formula & symmetry & case & theory & remark & result & measured \\
\hline
CdZnSiO₄ & I2₁2₁2₁ & - & DFT (PBEsol) & - & a-axis lattice constant 6.713 angstrom; lattice constant b 7.040 angstrom; lattice constant c 7.425 angstrom & - \\
ordered Ba₀.₅Sr₀.₅ZrO₃ & Amm2 & - & rev-vdW-DF2 & - & electron band mass 0.56 mₑ & - \\
TaWC₂ & P4/mmm & - & PET-OMAD-S (machine-learned potential) & doubtful: the cell and its end members may not have kept one structure & ΔH_mix relative to TaC (Fm3̄m) and WC (Fm3̄m) 3.981 meV/atom & - \\
InScO3 & C2/m & (100) surface, 11.5 Å film & AM05 & - & electron affinity 4.02 eV & - \\
LiAg₂Cd(110) & Fm3̄m & film 6.9 angstroms in thickness & PBEsol+D3(BJ) & doubtful & density of electronic states g(E) within roughly 0.2 eV on either side of the Fermi level 0.378 states/eV per atom & - \\
ordered In₀.₅Ga₀.₅P₀.₅As₀.₅ & - & film, in (112̄0) orientation,, film thickness ~8 Å, plane indexed on the ordered lattice, Sb replacing the outermost As atoms & DFT (PBEsol) & - & electron affinity 3.78 eV & - \\
BiSbS2I2 & Pmc21 & sheet, 1 layer & PBEsol+D3(BJ) & - & ionization potential (IP) 6.01 eV & - \\
ordered W₀.₈Mo₀.₂SSe & Cm & neutral Se-on-S antisite (site 4 of 5), calculated in a cell of 30 atoms & PBE0@PBE & doubtful: the step to a band edge, which was taken from another method's bands, may not hold here & calculated largest gap near EF 1.993 eV; calculated E_gap (HOMO-LUMO) 1.993 eV & - \\
ordered Ba₀.₅Ca₀.₅ZrO₃(100) & Imm2 & film 5.9 angstroms in thickness & DFT (PBE) & doubtful: the cells may differ in a second way, such as a distortion that only some of them made, so their differences needn't come from the stated change & ionization potential (IP) 4.90 eV & - \\
PbSi₃Ge₄ & P4̄m2 & neutral missing Ge atom (next to 4 Si), 32-atom cell, μi = μi(pure element) & DFT (PBEsol) & - & formation energy E_f 0.61 eV & - \\
α-GeTe & R3m & (11-20) surface, 12.5 Å film & revPBE & doubtful: it includes the strain energy of another functional's geometry & surface formation energy 0.08 J/m2 & - \\
Nb2SC MAX phase & P63/mmc & (11-20) surface, 6.5 Å film & DFT (PBEsol) & - & mean nearest-neighbor separation 2.224 angstrom; vertical distance between the film's topmost and bottommost nuclei 5.444 angstrom; minimum distance between any two atoms 2.105 angstrom & - \\
ordered GaTeCl₀.₅I₀.₅ & P2/m & two-dimensional (2D) nanosheet, 4-layer stack & PBE+D3(BJ) & - & electron band mass 0.31 mₑ & - \\
Ga2TeSe & P3m1 & sheet, 3 layers & PBE+D3(BJ) & - & energy of cleavage 0.32 J/m2 & - \\
SrCdF₄(112̄0) & R3̄m & film 5.9 angstroms in thickness & DFT (LDA) & - & surface formation energy 0.80 J/m2 & - \\
niobium dioxide & I4₁/a & neutral missing Nb atom, calculated in a cell of 24 atoms & r2SCAN+rVV10 & - & calculated largest gap near EF 1.761 eV; calculated E_gap (HOMO-LUMO) 0.000 eV & NbO2 (distorted rutile, body-centred tetragonal, I41/a): band gap 0.85 eV (film, optical absorption) \\